Computed values

rVV10 predicts that the point defect As_Se (site 4 of 5) in monoclinic HfSn₄Se₁₀ (hafnium tin selenide) in C2/m (1 in 20) (remark: doubtful: it relaxed to a cell whose proportions differ from the given one's by over 8%) has an average DOS within approximately ±0.4 eV of the Fermi level of 0.380 states/eV per atom. BEEF-vdW predicts that the neutral point defect Cᵢ in monoclinic tungsten diphosphide (36-atom cell) has an average DOS within approximately ±0.4 eV of the Fermi level of 0.304 states/eV per atom. r2SCAN meta-GGA gives the point defect Zr_Y (6-fold site) in rhombohedral Y₇RuI₁₂ (yttrium ruthenium iodide) in R3̄ (1 in 14) an average DOS within approximately ±0.4 eV of the Fermi level of 0.387 states/eV per atom and a highest spin magnetic moment among all atomic sites of 1.532 μ_B. EV93 gives Bi substituting for Mn in L10 MnPd in P4/mmm (1 in 16) an average DOS within approximately ±0.4 eV of the Fermi level of 0.422 states/eV per atom, a DOS spin polarization near EF of 2.27 %, a net spin magnetisation per cell of 3.925 μ_B and a highest spin magnetic moment among all atomic sites of 3.962 μ_B. DFT (PBEsol) predicts that rhombohedral VRuCoSi₃ (vanadium ruthenium cobalt silicide) in R3m has an average DOS within approximately ±0.4 eV of the Fermi level of 0.634 states/eV per atom. DFT-LDA gives the neutral point defect Hᵢ in tetragonal Sr₂SnSb₂ (strontium tin antimonide) in P4/mbm (30-atom cell) an average DOS within approximately ±0.4 eV of the Fermi level of 0.494 states/eV per atom. HSE06 hybrid DFT gives UAsS in I4/mmm (remark: doubtful: the cells may be in different spin or electronic states, so their differences needn't come from the stated change) an average DOS within approximately ±0.4 eV of the Fermi level of 0.449 states/eV per atom, a DOS spin polarization near EF of 68.60 % and a highest spin magnetic moment among all atomic sites of 2.280 μ_B. In the lab, UAsS (P4/nmm) shows an ordered moment of 1.24 μB (for U, by neutron scattering). DFT-LDA gives the neutral point defect Va_Co in cubic Hf-Co-Ni compound HfCoNi₄ in F4̄3m (24-atom cell) an average DOS within approximately ±0.4 eV of the Fermi level of 1.276 states/eV per atom, a DOS spin polarization near EF of -38.09 %, a net spin magnetisation per cell of 5.839 μ_B and a highest spin magnetic moment among all atomic sites of 1.383 μ_B. vdW-DF3-opt1 gives the point defect I_S in trigonal La₃Se₂S in P3̄m1 (1 in 4) an average DOS within approximately ±0.4 eV of the Fermi level of 0.632 states/eV per atom. WC predicts that the neutral point defect Alᵢ in tetragonal YSc₂AlC (yttrium scandium aluminum carbide) in P4/mmm (30-atom cell) has an average DOS within approximately ±0.4 eV of the Fermi level of 0.442 states/eV per atom. SG4 gives the point defect Bi_Ge in tetragonal Mo₃Ge₂Si₄ in I4/mmm (25% Bi) an average DOS within approximately ±0.4 eV of the Fermi level of 0.223 states/eV per atom. HISS gives the point defect Ni_Pd in rhombohedral Pt-Pd compound Pt₅Pd₃ in R3̄m (1 in 12) an average DOS within approximately ±0.4 eV of the Fermi level of 0.471 states/eV per atom, a DOS spin polarization near EF of -53.17 % and a highest spin magnetic moment among all atomic sites of 1.543 μ_B. DFT-LDA predicts that orthorhombic Sc-Ir-Ga compound ScIrGa in Pnma has an average DOS within approximately ±0.4 eV of the Fermi level of 0.546 states/eV per atom. OFR2 gives the neutral point defect Va_N (site 3 of 4) in tetragonal ordered Zr₀.₈₇₅Ti₀.₁₂₅N in P4/mmm (32-atom cell) an average DOS within approximately ±0.4 eV of the Fermi level of 0.376 states/eV per atom. r2SCAN meta-GGA predicts that the point defect Zn_Co (site 1 of 4) in hexagonal Fe-Co compound Fe₃Co₇ in P6̄m2 (4.76% Zn) has an average DOS within approximately ±0.4 eV of the Fermi level of 0.903 states/eV per atom, a DOS spin polarization near EF of -70.83 %, a net spin magnetisation per cell of 57.6 μ_B and a highest spin magnetic moment among all atomic sites of 2.667 μ_B. r2SCAN meta-GGA gives the neutral point defect Bᵢ in tetragonal Ba-Mg-Ga compound BaMgGa₃ in I4̄m2 (25-atom cell) an average DOS within approximately ±0.4 eV of the Fermi level of 0.336 states/eV per atom. revTPSS predicts that tetragonal Ta-Mo compound Ta₃Mo₅ in I4mm has an average DOS within approximately ±0.4 eV of the Fermi level of 0.529 states/eV per atom. DFT-LDA gives hexagonal La-Ni-Al compound LaNi₂Al₃ in P6/mmm an average DOS within approximately ±0.4 eV of the Fermi level of 0.640 states/eV per atom. vdW-DF3-opt2 gives the point defect Co_Cu in monoclinic Ti-Cu-Al compound Ti₃CuAl₂ in P2/m (1 in 4) an average DOS within approximately ±0.4 eV of the Fermi level of 0.983 states/eV per atom. r2SCAN meta-GGA predicts that the point defect Ge_Si (5-fold site) in tetragonal ThOsSi₃ (thorium osmium silicide) in I4mm (16.7% Ge) has an average DOS within approximately ±0.4 eV of the Fermi level of 0.338 states/eV per atom. HLE17 gives the point defect Cd_Ca in orthorhombic Ca-Sc-Ni-Al compound CaScNi₂Al₄ in Amm2 (1 in 4) an average DOS within approximately ±0.4 eV of the Fermi level of 0.507 states/eV per atom. DFT (PBEsol) predicts that monoclinic Li₃Ti₄O₈ (lithium titanium oxide) in C2/m has an average DOS within approximately ±0.4 eV of the Fermi level of 0.251 states/eV per atom. HSE06 hybrid DFT predicts that hexagonal Gd₃Ag₃SiGe₂ in P6̄ has an average DOS within approximately ±0.4 eV of the Fermi level of 0.133 states/eV per atom, a DOS spin polarization near EF of 4.43 % and a highest spin magnetic moment among all atomic sites of 7.089 μ_B. r²SCAN+rVV10 gives orthorhombic Ti-Fe-Pd compound TiFePd₄ in Cmmm an average DOS within approximately ±0.4 eV of the Fermi level of 0.624 states/eV per atom, a DOS spin polarization near EF of -41.42 % and a highest spin magnetic moment among all atomic sites of 3.163 μ_B.